At the r2SCAN meta-GGA level, ZrOsSb (F-43m) shows a density of 10.48 g/cm3, a formation energy with respect to competing phases of 72 meV per atom, a cohesive energy Ec of 5.92 eV atom⁻¹ and an electronic density of states at the Fermi level N(EF) of 1.28 per eV per atom.
At the DFT (PBE) level, NaAlSe2 (I4/mcm) shows a mean atomic volume of 24 Å³/atom. In experiments on NaAlSe2 (C2/c), the volume is 24.88 Å³/atom (diffraction).
According to r2SCAN meta-GGA, LiNi2Sn (Pm-3m) has a mean atomic volume of 13 Å³/atom. In experiments on LiNi2Sn (Fm-3m), the volume is 13.25 Å³/atom (diffraction).
At the r2SCAN meta-GGA level, ScVNiB6 (Pmma) shows a density of 4.83 g/cm3, a formation energy with respect to competing phases of 5 meV per atom, a cohesive energy Ec of 6.27 eV atom⁻¹ and an electronic density of states at the Fermi level N(EF) of 0.19 per eV per atom.